Computed values

Calculations on PdSn$_4$ in Ccce (uniaxial [001] strain of -0.5%) with r2SCAN yield a volume of 24.1 Å³ per atom. Experimentally, unstrained PdSn4 (Ccce) has a volume of 23.55 Å³/atom (diffraction). Calculations on InGa$_2$PAs$_2$ in P3m1 with SevenNet-l3i5 (machine-learned potential) yield a volume of 24.6 Å³ per atom. Calculations on Ag$_2$ClBr in Fd$\bar{3}$m with GFN1-xTB (tight binding) yield a volume of 23.4 Å³ per atom. With MACE-MPA-0 (machine-learned potential), we obtain for Pd$_6$GeSi$_2$ in P$\bar{6}$ (biaxial ε$_∥$ = -3%, (0001) plane) a volume of 14.6 Å³ per atom. With r2SCAN, we obtain for Cd$_4$S$_3$Se in Pmm2 a volume of 26.2 Å³ per atom. With GFN1-xTB (tight binding), we obtain for GeSnSi4N8 in P1 (+1.2% uniaxial strain along [100]) a volume of 11.2 Å³ per atom. With PBE, we obtain for O3-NaScO$_2$ in R$\bar{3}$m a volume of 12.0 Å³ per atom. Experiment gives it a volume of 11.77 Å³/atom (diffraction). Calculations on CoNiSi$_4$ in R$\bar{3}$m with PBE yield a volume of 13.0 Å³ per atom.